First-principles data

With PBEsol+D3(BJ), we obtain for AcScTeO6 (P312) an E_f of -2.61 eV atom⁻¹. Calculations on Li₅HF₄ (R3̄m, #166) (+3% isotropic strain within the (0001) plane) with r2SCAN yield a frequency of the lowest Γ-point optical mode (negative values denote imaginary frequencies) of 109.1 cm^-1, an ε∞ (isotropic average) of 2.219, a mean long-wavelength refractive index of 1.490 and a signed birefringence (nε − nω) of -0.044. Calculations on BeCd₄Te₅ (I4̄, #82) with r2SCAN yield a hole effective mass (harmonic mean over directions) of 0.247 m0. With PET-OMat-S+D3(BJ) (machine-learned potential), we obtain for GeBiTe3 (R-3) a frequency of the lowest Γ-point optical mode (negative values denote imaginary frequencies) of 26.27 cm^-1. With r2SCAN, we obtain for CaMgAgEu (F4̄3m, #216) (remark: not the ground state) a N(E) within ~0.2 eV of EF of 1.067 states/eV per atom, a mean carrier speed at the Fermi energy of 3.794 10⁵ m/s, a spin polarization near the Fermi level of 20.05 %, a shear modulus (VRH average) of 13.27 GPa, a Hill Young's modulus EH of 34.65 GPa and an elastic constant C11 of 39.96 GPa. Calculations on gamma-lithium metaborate with r²SCAN+D4 yield an E_f of -2.64 eV atom⁻¹. As measured, LiBO2 (monoclinic, P21/c) has a formation enthalpy of -1019.2 kJ/mol (298 K). Calculations on magnesium acetylide (P4₂/mnm, #136) (-0.5% isotropic strain within the (001) plane) with PBEsol yield a frequency of the lowest Γ-point optical mode (negative values denote imaginary frequencies) of -106.3 cm^-1, an ε∞ (isotropic average) of 4.278, a mean long-wavelength refractive index of 2.068 and a signed birefringence (nε − nω) of -0.175. With M08-HX, we obtain for MgLiVO₄ (Cmcm, #63) (at 2.5 GPa) a calculated E_gap of 8.71 eV. Experiment gives MgLiVO4 (Cmcm) at ambient pressure a band gap of 3.43 eV (powder, UV-Vis diffuse reflectance). With r²SCAN+D3(BJ)-ATM, we obtain for BeO2 (Pa-3) (-1% biaxial strain in the (001) plane) (remark: without LO-TO splitting) an ω_max(Γ) of 980 cm^-1. With r2SCAN, we obtain for Y₃As₂Bi (P3̄m1, #164) ((0001) biaxial strain, ε∥ = +1.6%, ε⊥ = 0) (remark: without LO-TO splitting) an ω_max(Γ) of 196 cm^-1. With r2SCAN, we obtain for PdAg (Fd3̄m, #227) a λ of 0.111 and a conduction-electron mean free path at 300 K of 30.77 nm. Calculations on La₄Ni₂Zn₂BC (I4/mmm, #139) with HSE06 yield a volume of 21.8 Å³/atom.